DFT results

When rhombohedral BaIrF₆ (R3̄, no. 148) is calculated with r2SCAN meta-GGA, the enthalpy of formation is -2.7 eV per atom. When Be hopping between interstitial positions in ordered ferroelectric HfZrO₄ (+2 charge state) is calculated with HSE06 hybrid DFT, the energy barrier for migration along [1 0 0] is 0.91 eV. When F_S in tetragonal Be₂SeS (I4̄2d, no. 122) is calculated with r²SCAN with HSE06 band edges, the no. of unpaired electrons for defect charge +1 is 0.00, the no. of unpaired electrons for defect charge 0 is 1 and the no. of unpaired electrons for defect charge -1 is 0.00. We ran DD-RSH-CAM on V_Ta in orthorhombic CaBi₂Ta₂O₉ (Cmc2₁, no. 36) and found that its (2+/3+) defect level above the top of the valence band is 0.44 eV, its (2+/3+) defect level below the bottom of the conduction band is 4.56 eV, its acceptor ionization energy (-/0) is 1.60 eV, its (-/0) defect level below the bottom of the conduction band is 3.40 eV, its (2-/-) defect level above the top of the valence band is 2.31 eV and its (2-/-) defect level below the bottom of the conduction band is 2.69 eV. When Si on B's site in cristobalite-type BAsO4 (I-4) (in the growth that favours it most) is calculated with r²SCAN with HSE06 band edges (remark: further charges may be stable), the formation energy in the +1 charge state with the Fermi level at the valence band maximum is -2.52 eV, the formation energy in the 0 charge state with the Fermi level at the valence band maximum is 2.87 eV and the formation energy in the -1 charge state with the Fermi level at the valence band maximum is 7.09 eV. When a randomly mixed alloy of Cu₂Ge₀.₄₆₇Sn₀.₅₃₃Te₃ (Imm2, no. 44) is calculated with r²SCAN+rVV10, the mean separation between nearest-neighbor germanium and tellurium atoms is 2.66 Å and the mean separation between nearest-neighbor tin and tellurium atoms is 2.81 Å. We ran r²SCAN+rVV10 on rhombohedral SnAs₂Te₄ (R3̄m, no. 166) and found that its energy of exfoliation is 21.7 meV/Å², its exfoliation energy is 47 meV/atom and its single-layer ionisation potential is 4.78 eV. We ran r²SCAN+rVV10 on the (001) surface of C12H8Cl2N4Ni (P21/c) (ending in N over C) and found that its mean of the two principal surface stresses (tension positive) is -0.1 N/m. We ran r²SCAN+rVV10 with HSE06 band edges on V_Mg in tetragonal AgMg₂InTe₄ (I4̄2m, no. 121) (remark: further charges may be stable) and found that its no. of unpaired electrons for defect charge -1 is 1 and its no. of unpaired electrons for defect charge -2 is 0.00. We ran DD-RSH-CAM on Auᵢ in β-Si₃N₄ and found that its (+/2+) defect level above the top of the valence band is 0.10 eV, its (+/2+) defect level below the bottom of the conduction band is 6.82 eV, its (0/+) defect level above the top of the valence band is 4.16 eV, its donor ionization energy (0/+) is 2.75 eV, its acceptor ionization energy (-/0) is 4.41 eV and its (-/0) defect level below the bottom of the conduction band is 2.51 eV. When Al_Si in trigonal Sr₃Ga₃SbSi₂O₁₄ (P321, no. 150) is calculated with r²SCAN with HSE06 band edges, the emission FWHM at 300 K for electron capture in charge state 0 is 0.72 eV. Measurements on ZnS (phase not stated) find a defect level below the conduction band of 0.1 eV (for Al, donor, approximate) and a defect level below the conduction band of 180 meV (for Al, donor). When Al_Zn in 4H-ZnS (2a position with (x, y, z) = (0, 0, 0)) is calculated with r²SCAN with HSE06 band edges, the (0/+) defect level above the top of the valence band is 3.37 eV and the donor ionization energy (0/+) is 0.04 eV. We ran HSE06 on a learned potential's paths on O migration by the vacancy mechanism in AlTaO4 (Pbcn) (charge: -2, path: the easiest) and found that its migration barrier is 1.37 eV. We ran HSE06 hybrid DFT on a (0 1 0)-oriented triclinic BaCoP₂O₇ surface (P1̄, no. 2) (outermost layer CoO₂, subsurface O, from the bulk band edges) and found that its electron affinity (EA) is 2.1 eV. Measurements on Sr2GeN2 (P42/mbc) find a volume of 18.74 Å³/atom (diffraction). We ran r2SCAN meta-GGA on tetragonal Sr₂GeN₂ (P4₂/mbc, no. 135) and found that its volume is 19 Å3/atom. When a (0 0 1)-oriented triclinic Sn₅O₂(PO₄)₂ surface (P1̄, no. 2) (outermost layer O, subsurface O and P, from the bulk band edges) is calculated with HSE06 hybrid DFT, the IP is 6.1 eV.